rutile GeO2; DD-r²SCANH with spin-orbit coupling; theoretical energy band gap: 4.88 eV; vs experiment: band gap 4.68 eV (rutile, 10 K, optical absorption)
monoclinic La3CoZn in #11; DFT-r2SCAN; theoretical energy band gap: 0.00 eV
monoclinic Fe2P2O7 in #14; r²SCAN+U; theoretical energy band gap: 3.43 eV
monoclinic LiCdInSe3 in #8; r²SCAN+rVV10; theoretical energy band gap: 1.54 eV